First-principles data

At the PBEsol level, ordered Hf0.5Zr0.5O2 (space group P21/c, no. 14) (+3% biaxial strain parallel to (001)) shows a mean atomic volume of 13.0 Å^3/atom.

According to PBE, Ni3PdGe4 (space group Pm, no. 6) has a mean atomic volume of 14.7 Å^3/atom.

According to PBE, NaAlSiO4 (space group P63) has a mean atomic volume of 14.5 Å^3/atom. In the lab, NaAlSiO4 (P32) shows a volume of 13.44 Å³/atom (300 K, diffraction).

According to MACE-MPA-0 (machine-learned potential), Ge13C3 (space group Cm) has a mean atomic volume of 18.4 Å^3/atom.

According to PBE, NiNbSi (space group F-43m, no. 216) has a mean atomic volume of 15.2 Å^3/atom.

At the PBE+U level, V4BiAgO12 (space group P-1, no. 2) shows a mean atomic volume of 15.4 Å^3/atom.

At the PET-OMat-S (machine-learned potential) level, V3S4 (space group C2/m) shows a mean atomic volume of 15.5 Å^3/atom. In the lab, it shows a volume of 15.62 Å³/atom (diffraction).

According to r2SCAN, Pb7S6Se (space group C2/m, no. 12) (+2% [001] uniaxial strain) has a mean atomic volume of 27.2 Å^3/atom.

According to PET-OMat-S (machine-learned potential), TiNiSi-type LaPtSn (space group Pnma) has a mean atomic volume of 24.4 Å^3/atom. In the lab, it shows a volume of 23.63 Å³/atom (diffraction).

At the CHGNet 0.3.0 (machine-learned potential) level, dysprosium tantalate (space group P2/c, no. 13) shows a mean atomic volume of 12.6 Å^3/atom. Measurements on it find a volume of 12.36 Å³/atom (diffraction).

At the r2SCAN level, Cd2AsI (space group P-6m2, no. 187) (at 1 GPa) shows a mean atomic volume of 26.9 Å^3/atom.

At the PET-MAD-S 1.6+D3(BJ) (machine-learned potential) level, Al2GaSc2N5 (space group C2/m, no. 12) shows a mean atomic volume of 9.6 Å^3/atom.